Simulation summary

According to PBEsol, NiGeO2 (space group P1) (at a pressure of 4 GPa) has a volume of 10.3 Å³ per atom.

At the HSE06+BSE level, hexagonal Gd2O3 (space group P-3m1) (remark: doubtful) shows a binding energy of the lowest direct exciton of 0.785 eV.

According to MACE-MPA-0 (machine-learned potential), HAlTeO5 (space group C2/c) has a lowest optical phonon at the zone centre (negative if imaginary) of 76.20 cm⁻¹.

According to HSE06, TiInAuCu2Se4 (space group P-42m) has a calculated smallest direct gap of 2.162 eV and a hole mass (harmonic mean over directions) of 0.770 m_e.

According to PBEsol+DMFT, L12 Ru3Nb has a largest lasting moment of a d shell in the paramagnet of 0.159 μB, a largest instantaneous moment of a d shell of 1.701 μB and a mass enhancement of the quasiparticles of 1.204.

At the r2SCAN+rVV10 level, Mo2W2SeTe7 (space group Cm) shows a lattice constant a of 28.92 Å, a lattice constant b of 3.514 Å, a lattice constant c of 6.089 Å, a density of 8.411 g/cm³, a mean distance to the nearest neighbour of 2.679 Å and a β of the conventional cell of 102.1 °.

At the PET-MAD-S 1.6 (machine-learned potential) level, BiAg4Ca2Ba2Sb3 (space group Cm) shows a lowest optical phonon at the zone centre (negative if imaginary) of 35.66 cm⁻¹.

According to MACE-MPA-0 (machine-learned potential), NbHfZnC (space group P2/m) has an energy of formation of -0.50 eV per atom.

At the r2SCAN level, MgZn5S6 (space group C222) (-3% uniaxial strain along [001]) shows a volume of 19.9 Å³ per atom.

At the optPBE-vdW level, ZnSc3 (space group Pm-3m) (remark: without LO-TO splitting) shows a top optical phonon of 258 cm⁻¹.

According to r2SCAN, Ti4Ni4GeSi3 (space group Pm) (+1% uniaxial strain along [100]) has a density of states within about 0.4 eV of the Fermi level of 0.469 states/eV per atom.

At the PET-OMat-S (machine-learned potential) level, Hg4CoY5 (space group P4/mmm) (at a pressure of 1 GPa) shows a volume of 24.1 Å³ per atom.

At the MS-PBEl level, AlCuAg2Sc4 (space group R-3m) shows a calculated band gap of 0.00 eV.

At the AM05 level, NbCu3Al2 (space group P63/mmc) shows a density of states within about 0.4 eV of the Fermi level of 0.387 states/eV per atom.

At the LDA level, Y2Fe2CGe2 (space group C2/m) shows a density of states within about 0.2 eV of the Fermi level of 0.531 states/eV per atom.

According to HSEsol, MnSbS2Br (space group C2/m) ((001) biaxial strain, ε = -1%) has a net moment of 1.00 μB per atom.

According to PBEsol, InCaCl3 (space group R3m) (remark: without LO-TO splitting) has a top optical phonon of 266 cm⁻¹.

According to MS-PBEl, Y4Sb3Bi (space group Cmmm) has a density of states within about 0.2 eV of the Fermi level of 0.129 states/eV per atom.

According to optB86b-vdW, CoCa2O3Br (space group P4/nmm) (remark: doubtful: it includes the strain energy of another functional's geometry) has an energy of formation of -2.32 eV per atom.

According to HSE06+D3(BJ), C15H15N3O2 (space group P-1) (at a pressure of 3 GPa) has a calculated smallest direct gap of 1.924 eV and a hole mass (harmonic mean over directions) of 1.987 m_e.

At the SevenNet-l3i5+D3(BJ) (machine-learned potential) level, Zn2HgTe3 (space group P1) (-1.2% uniaxial strain along [001]) shows an energy relative to the unstrained cell of 0.498 meV/atom and a uniaxial stress, positive in tension of -0.489 GPa.

At the PBEsol level, tetragonal perovskite TiBaO3 shows a lowest optical phonon at the zone centre (negative if imaginary) of -105.9 cm⁻¹, a mean electronic relative permittivity of 6.285, a long-wavelength refractive index (mean over directions) of 2.507 and a birefringence (extraordinary less ordinary index) of -0.135. In experiments on TiBaO3 (P4mm), the electronic permittivity is 5.3 (tetragonal perovskite, single crystal, ellipsometry), the refractive index is 2.365 (at 546 nm) and the size of the birefringence is 0.064 (single crystal, at 600 nm).

At the r2SCAN level, NiCoSi2 (space group Pmc2_1) shows a density of states within about 0.2 eV of the Fermi level of 0.311 states/eV per atom.

According to r2SCAN, Nb5TiB3 (space group R3) (at the lattice parameters of TiNb5C3) has a mean distance to the nearest neighbour of 2.218 Å and a mean distance from the B site to its 6 nearest neighbours of 2.223 Å.

At the B1WC level, As2S2Se (space group R3m) shows a calculated smallest direct gap of 1.162 eV.

According to rev-vdW-DF2, As2Te3 (space group C2/m) (remark: doubtful: it relaxed to a cell whose proportions differ from the given one's by over 8%) has a shear modulus (Hill average) of 19.24 GPa, a Young's modulus (Hill average) of 48.73 GPa, an elastic constant C11 of 79.14 GPa, an elastic constant C12 of 23.29 GPa and an elastic constant C13 of 18.89 GPa.

At the HSE06 level, SnTi2PbO6 (space group Amm2) (under uniaxial strain of -1% in the [100] direction) (remark: doubtful) shows a mean electron mass of 1.28 electron masses.

According to MACE-MPA-0 (machine-learned potential), Ga3NiPdPtZr3 (space group P-62m) has a bulk modulus of 136 GPa.

According to HSE06, CoPt2TiGe2 (space group P-6m2) has a net moment of 0.34 μB per atom.

At the r2SCAN level, NiSe2 (space group C2/m) shows a lattice constant a of 18.29 Å, a lattice constant b of 3.581 Å, a lattice constant c of 4.922 Å, a density of 6.695 g/cm³, a mean distance to the nearest neighbour of 2.401 Å and a β of the conventional cell of 90.05 °. As measured, NiSe2 (pyrite, Pa-3) has a density of 6.72 g/cm³ (powder, 298 K, pycnometry).

According to r2SCAN, AgPtF6 (space group C2/m) has an energy of formation of -1.42 eV per atom.

At the EAM (force field) level, Pd2Pt3Fe2 (space group C2/m) shows a lowest optical phonon at the zone centre (negative if imaginary) of 69.12 cm⁻¹.